Simulation summary

| Compound | Symmetry | Case | Functional | Remark | Result | measured |
|---|---|---|---|---|---|---|
| NpH2 (neptunium dihydride) | Fm-3m, cubic | (111) facet, film thickness 11.8 Å | PBEsol+SOC | not the ground state; doubtful: differences from other cells or methods may come from unequal k-meshes, smearings or other settings | net magnetic moment μ 1.2 μB per atom | - |
| ZrIrCo4 | F-43m, cubic | Rh-on-Co substitution (Rh_{Co}), 1-in-16 replacement | OFR2 | doubtful: it includes the strain energy of another functional's geometry | substitution energy 0.2 eV | - |
| Ca3LaRh4Sn8 | Cm, monoclinic | - | HSE | - | V/N 22 Å³ per atom | - |
| Li4SnO4 | Cmcm | - | GGA-PBEsol | - | density 3.700 g cm⁻³; average nearest-neighbor distance ⟨d_NN⟩ 1.946 angstrom; lattice parameter along the a axis 8.163 angstrom; b 7.276 angstrom; lattice parameter c 6.362 angstrom; average distance d_avg from Sn to the 4 nearest atoms 1.975 angstrom | - |
| CsNa2As | Pmmn, orthorhombic | Cd-on-Na substitution (Cd_{Na}), 1-in-16 replacement | r²SCAN | - | substitution energy 0.7 eV | - |
| ZrTiS2Se2 | P2/m | sheet, 1 layer | mBEEF | - | ionization energy 6.1 eV | - |
| BaCaC2O6 | P21/m | - | HSE | - | lattice parameter along the a axis 6.565 angstrom; b 5.240 angstrom; lattice parameter c 8.177 angstrom | a = 6.55, b = 5.244, c = 8.109 Å (barytocalcite, monoclinic, single crystal, 293 K, single-crystal XRD, on the paper's own axes) |
| Ba2PtAl2 | R-3m | (11-20) surface, 8.6 Å film | LDA | doubtful: it includes the strain energy of another functional's geometry | surface energy per unit area 0.9 J/m2 | - |
| (110)-oriented WTiO4 surface | Pmc21, orthorhombic | film thickness 7.2 Å | GGA-PBEsol | - | E_vac − E_F 4.3 eV | - |
| Mg2Pd8Zn | P4/mmm | - | r²SCAN | - | DOS within ~0.4 eV of E_F 0.683 states/eV per atom | - |
| Zr3Pd2Al | P4/mmm | Y substituting for Zr (next to 4 Al, 4 Pd and 4 Zr), 1 in 12 | MACE-MPA-0 (machine-learned potential) | - | substitution energy 0.1 eV | - |
| (101)-oriented LaY2Sc2 surface | P4/mbm, tetragonal | film thickness 11.5 Å | PET-OMat-S (machine-learned potential) | - | surface energy per unit area 0.9 J/m2 | - |